DFT results

With HSE06, we obtain for Sc₆Zr₃SO₂ (#12) (under +4.5% shear between [001] and [010]) a calculated electronic band gap of 0.00 eV.

With r2SCAN, we obtain for CaIrO3-type magnesium metagermanate (biaxial ε∥ = +2%, (100) plane) a cell volume per atom of 9.4 Å3/atom. In experiments on unstrained MgGeO3 (C2/c), the volume is 10.88 Å³/atom (293 K, diffraction).

With HSE06, we obtain for Co3Pt2Ni3 (R-3m) (remark: doubtful: the cell isn't fully relaxed) a magnetization M of 1.19 μ_B/atom.

Calculations on LuPdAl (Pnma) (-1.5% uniaxial strain along [001]) with PET-OMAD-S (machine-learned potential) yield a cell volume per atom of 18.5 Å3/atom.

With HSE06, we obtain for ZrFe₄Al₈ (#139) (5 GPa) (remark: doubtful) a cell volume per atom of 14.1 Å3/atom.

Calculations on CoRu (#164) (keeping the CoFe lattice) with LDA yield a D(E) averaged from about 0.4 eV below to about 0.4 eV above EF of 1.602 states/eV per atom, a spin polarization P close to the Fermi level of -23.30 % and a maximum local spin moment of 0.833 μB.

With PBEsol, we obtain for Ti2MnRh2AuGa2 (P-4m2) (on the lattice of Ti2MnRh2CuGa2) a single-crystal elastic constant C33 of 316.4 GPa, a single-crystal elastic constant C44 of 122.8 GPa, a Poisson's ratio (Hill) of 0.355, a longitudinal wave speed cL in a polycrystal of 5.789 km s⁻¹, an aggregate shear-wave velocity VS of 2.743 km s⁻¹ and a θD^el of 388.3 K.

With SevenNet-0 (machine-learned potential), we obtain for BaPt3Si (P4/nmm) a lowest zone-centre optic mode frequency (negative when imaginary) of -43.81 1/cm.

Calculations on FeIr₄Al₃ (#123) with WC yield a magnetization M of 0.53 μ_B/atom.

With r2SCAN, we obtain for Ge₃Sn₄C₃ (#160) (10 GPa) a volume change of -10.31 %.

Calculations on MgHfTiO5 (Cmc21) (+2.4% biaxial strain in the (001) plane, other dimensions held) with HSE06 yield a calculated lowest direct bandgap of 4.864 eV.

Calculations on BeMg₂Se₂Te (#156) with r2SCAN yield a cell volume per atom of 25.1 Å3/atom.

With PBEsol, we obtain for Ti₇Te (#225) a D(E) averaged from about 0.2 eV below to about 0.2 eV above EF of 1.362 states/eV per atom, a G_Hill of 40.78 GPa, a polycrystalline Young's modulus (Hill) of 110.1 GPa, a single-crystal elastic constant C11 of 139.5 GPa, a single-crystal elastic constant C12 of 113.0 GPa and a single-crystal elastic constant C44 of 82.61 GPa.

Calculations on CaNiCl₄ (#140) with HSE06 yield a volumetric mass density of 2.955 g/cm³, a mean nearest-neighbour (NN) spacing of 2.321 angstrom, a length of lattice vector a of 6.689 angstrom, a c-axis length of 12.09 angstrom and an average distance from the Ni site to its 4 nearest neighbors of 2.205 angstrom.

With LDA, we obtain for Pt₃In (#139) a D(E) averaged from about 0.2 eV below to about 0.2 eV above EF of 0.858 states/eV per atom and an average band velocity magnitude at EF of 3.433 10⁵ m/s.

Calculations on Pb₂SnNb₃O₉ (#65) with WC (remark: doubtful: it includes the strain energy of another functional's geometry) yield an enthalpy of formation of -2.04 eV atom⁻¹.

Calculations on 4H-Ag (P63/mmc) (+1% uniaxial strain along [11-20]) with LDA yield a D(E) averaged from about 0.2 eV below to about 0.2 eV above EF of 0.279 states/eV per atom, an average band velocity magnitude at EF of 13.58 10⁵ m/s, an E_strained − E_unstrained of 0.522 meV atom⁻¹ and a longitudinal stress in uniaxial tension (+) or compression (−) of 0.820 GPa.

Calculations on GeSi₇C₂ (#160) (biaxial ε∥ = -1.5%, (112̄0) plane) with r2SCAN yield a calculated electronic band gap of 0.00 eV.

Calculations on CsScMnI₆ (#149) (biaxial ε∥ = +1.5%, (0001) plane) with HSE06 yield a calculated electronic band gap of 3.19 eV.

With HISS, we obtain for Sc₄TiCd₅ (#123) (biaxial ε∥ = +1%, (110) plane) a calculated electronic band gap of 0.00 eV.

With r2SCAN, we obtain for ZrPt₂Sn (#131) a D(E) averaged from about 0.4 eV below to about 0.4 eV above EF of 0.548 states/eV per atom.

Calculations on Mo₂TiSiC₄ (#156) with HSE06 yield an enthalpy of formation of 0.20 eV atom⁻¹.

With DD-RSH-CAM, we obtain for S (sulfur) (#20) a calculated electronic band gap of 2.96 eV. In experiments on S (native sulfur, Fddd), the band gap is 2.6 eV (approximate).

With HSE06, we obtain for Rb₂Au₂SeS₅ (#5) a calculated lowest direct bandgap of 2.900 eV.